Calculated properties

PET-MAD-S 1.6+D3(BJ) (machine-learned potential) gives Cs$_{2}$BaH$_{4}$ (I4/mmm) an elastic constant C$_{44}$ of 6.99 GPa, a ν$_{VRH}$ of 0.231, a polycrystalline longitudinal sound velocity of 2.741 km/s, a S-wave velocity of the polycrystalline material of 1.621 km/s and a Debye temperature from elastic constants of 172.3 K.
r2SCAN+SOC predicts that VTe$_{2}$ (P-3m1) (+1.2% [1-100]/[0001] shear strain) (remark: doubtful: the cells may be in different spin or electronic states, so their differences needn't come from the stated change) has a net magnetization of 0.44 μ_B/atom.
MACE-MPA-0 (machine-learned potential) predicts that TaZn2Sb (I-4m2) has a softest optical mode frequency at q = 0 (negative if unstable) of 89.08 cm⁻¹.
rVV10 gives Ga$_{2}$TeS$_{4}$ (C2/m) an average volume per atom of 24.2 A^3/atom.
LDA predicts that SiS$_{2}$ (P3$_{2}$21) (1.5 GPa) has a computed band gap of 1.94 eV.
PET-OMAD-S (machine-learned potential) predicts that ZrRhNiCu (Pmmm) has an average volume per atom of 13.8 A^3/atom.
HSE gives CsGeSbI$_{6}$ (P312) a computed band gap of 3.03 eV.
GGA-PBEsol gives MgNiO$_{2}$ (Pmmm) (uniaxial strain ∥ [001]: -1.5%) a net magnetization of 0.00 μ_B/atom.
HISS gives Sr$_{4}$CuAu (P4/mmm) a computed band gap of 0.00 eV.
EAM (force field) gives TiAl (Pnma) (remark: doubtful: it relaxed to a cell whose proportions differ from the given one's by over 8%) an average volume per atom of 17.1 A^3/atom.
BEEF-vdW predicts that Zr₃SSeTe₄ (P3m1) has a formation enthalpy of -1.07 eV atom⁻¹.
rev-vdW-DF2 predicts that AlTe (R3m) (at 8 GPa) (remark: without LO-TO splitting) has a maximum zone-center phonon frequency (no LO-TO splitting) of 484 cm⁻¹.
r²SCAN predicts that Li$_{2}$ScYSe$_{4}$ (P2/m) has a static dielectric constant ε$_{0}$ of 21.2.
GGA-PBEsol predicts that Ba2ZrGeO6 (Fm-3m) has a softest optical mode frequency at q = 0 (negative if unstable) of 126.3 cm⁻¹, a mean κ$_{lat}$ (T = 300 K) of 9.286 W/(m·K) and a mean κ$_{lat}$ of the monoisotopic crystal at room temperature of 9.413 W/(m·K).
GGA-PBEsol gives WGa (Cmcm) a N(E) within ~0.2 eV of E$_{F}$ of 0.638 states/eV per atom and a ⟨v$_{F}$⟩ of 4.792 10⁵ m/s.
PET-OMat-S (machine-learned potential) gives Al$_{5}$P$_{3}$Bi$_{2}$ (R3m) a VRH shear modulus G of 27.77 GPa, a VRH-averaged elastic modulus E of 71.55 GPa, an elastic constant C$_{11}$ of 90.58 GPa, an elastic constant C$_{12}$ of 32.39 GPa, an elastic constant C$_{13}$ of 38.11 GPa and an elastic constant C$_{33}$ of 111.6 GPa.
AM05 predicts that Ti$_{2}$SiC (P4/mmm) (uniaxial strain ∥ [100]: +1%) has a computed band gap of 0.00 eV.
MGGAC gives ordered Sc$_{0.5}$In$_{0.25}$Al$_{0.25}$N (P3m1) an electron effective mass of 0.29 m_e.
r²SCAN gives β-Nb2C (P-31m) a room-temperature resistivity of 37.5 uOhm cm. Experiment gives Nb2C (hcp, P63/mmc) a resistivity of 65 μΩ cm (298 K).
HSE gives ScPtRhIn (F-43m) a formation enthalpy of -1.06 eV atom⁻¹.
HSE06+D3(BJ) predicts that HfTi$_{2}$S$_{6}$ (P-31m) has a computed band gap of 0.75 eV.
HSE gives SrAuO$_{2}$ (C2/m) a computed band gap of 3.04 eV.
r²SCAN predicts that CsI$_{3}$ (R-3m) has a formation enthalpy of -1.11 eV atom⁻¹. Measurements on CsI3 (orthorhombic, Pnma) find a formation enthalpy of -361 kJ/mol.
optB88-vdW predicts that La$_{3}$Y$_{2}$Si$_{2}$O$_{12}$ (C2/m) has a N(E) within ~0.4 eV of E$_{F}$ of 0.562 states/eV per atom.
r2SCAN+D4 predicts that Cl$_{3}$F (Cmc2$_{1}$) has an average volume per atom of 23.8 A^3/atom.
optB88-vdW gives CdCo$_{2}$P$_{2}$ (I4/mmm) ((100)-plane biaxial strain: +1.5%, cell clamped out of plane) a N(E) within ~0.2 eV of E$_{F}$ of 0.734 states/eV per atom, an E(ε) − E(0) of 5.915 meV per atom and an average in-plane stress (tensile positive) of 4.440 GPa.
GGA-PBEsol gives LaYTl$_{2}$Te$_{4}$ (P2/m) a hole eff. mass (directional harmonic avg.) of 0.219 m_e, a VRH shear modulus G of 19.57 GPa, a VRH-averaged elastic modulus E of 49.27 GPa, a maximum zone-centre vibrational frequency of the computational cell of 158.4 cm⁻¹, a ν$_{VRH}$ of 0.259 and a polycrystalline longitudinal sound velocity of 2.952 km/s.
PET-OMAD-S (machine-learned potential) predicts that ordered MoAs$_{0.25}$P$_{1.75}$ (P3m1) has a S-wave velocity of the polycrystalline material of 3.348 km/s and a Debye temperature from elastic constants of 439.8 K.
GGA-PBEsol predicts that Ti2CoAl8 (P4/mmm) has an elastic constant C$_{33}$ of 222.2 GPa, an elastic constant C$_{44}$ of 78.90 GPa, a ν$_{VRH}$ of 0.229, a polycrystalline longitudinal sound velocity of 7.720 km/s, a S-wave velocity of the polycrystalline material of 4.576 km/s and a Debye temperature from elastic constants of 609.9 K.
GW (G0W0@PBEsol) predicts that K$_{6}$OTe$_{2}$ (P-3m1) has a computed direct gap E$_{g}$,dir of 2.687 eV.
PET-OMAD-S (machine-learned potential) predicts that cubic SiAs$_{2}$ has a formation enthalpy of -0.01 eV atom⁻¹. Experimentally, SiAs2 (Pbam) has a formation enthalpy of -11.1 kJ/mol (298 K, direct synthesis drop calorimetry).
r²SCAN predicts that LaRuC$_{2}$ (Cmcm) has a N(E) within ~0.2 eV of E$_{F}$ of 0.523 states/eV per atom.